stumpflite (PtSb) by PET-OMAD-S (machine-learned potential) -> mean atomic volume 20.6 Å³ per atom; vs expt.: volume 20.10 Å³/atom (diffraction)